DFT results

According to optB88-vdW, the (100) surface of Ti5Cu (space group Cmmm) (8.0 Å film) has a calculated band gap of 0.0 eV.
At the HSE12 level, the (100) CdAg2SiS4 surface (space group #121) (5.5 Å film) shows a calculated band gap of 3.8 eV. Experimentally, bulk CdAg2SiS4 (Pmn21) has a band gap of 2.56 eV (powder, diffuse reflectance).
According to HSE06, the (010) surface of Ca3PdCu (space group P21/m) (4.2 Å film) has a calculated band gap of 0.0 eV.
At the HISS level, a (110) film of MgTiZn2 (about 9 Å thick) shows a calculated band gap of 0.0 eV.